Calculated properties

Formula  Symmetry  Case  expt.  Functional  Result
zinc-blende GaP  No. 216  ε_biax = -1.2% in the (001) plane  unstrained GaP (F-43m): electron mobility = 250 cm²/(V s) (300 K, handbook's upper value for pure samples), hole mobility = 150 cm²/(V s) (300 K, handbook's upper value for pure samples)  PBEsol on HSE06 bands + SOC  directionally averaged electron mobility at 300 K 362.9 cm2/V·s; electron mobility μn (avg. in strained plane, T = 300 K) 294.3 cm2/V·s; electron drift mobility at 300 K, perpendicular to the strain plane 500.2 cm2/V·s; one-third of the trace of the hole mobility tensor at 300 K 353.8 cm2/V·s; average μh in the strain plane at 300 K 367.8 cm2/V·s; μh (300 K, perpendicular to the strained plane) 325.6 cm2/V·s
antifluorite Na2Se  -  ε_biax = +2% in the (001) plane  -  PBEsol on HSE06 bands + SOC  directionally averaged electron mobility at 300 K 93.48 cm2/V·s; electron mobility μn (avg. in strained plane, T = 300 K) 93.85 cm2/V·s; electron drift mobility at 300 K, perpendicular to the strain plane 92.74 cm2/V·s
AlBN2  No. 115  -  -  PBEsol on HSE06 bands + SOC  directionally averaged electron mobility at 300 K 663.7 cm2/V·s; μe in the basal plane at 300 K 779.2 cm2/V·s; c-axis electron mobility at 300 K 432.6 cm2/V·s; electron mobility μn (avg. in strained plane, T = 300 K) 605.9 cm2/V·s; electron drift mobility at 300 K, perpendicular to the strain plane 779.2 cm2/V·s; one-third of the trace of the hole mobility tensor at 300 K 91.53 cm2/V·s
Al2PAs  No. 115  -  -  PBEsol on HSE06 bands + SOC  directionally averaged electron mobility at 300 K 634.2 cm2/V·s; c-axis electron mobility at 300 K 842.3 cm2/V·s; electron drift mobility at 300 K, perpendicular to the strain plane 842.3 cm2/V·s; in-plane (ab) hole mobility at 300 K 156.5 cm2/V·s; average μh in the strain plane at 300 K 156.5 cm2/V·s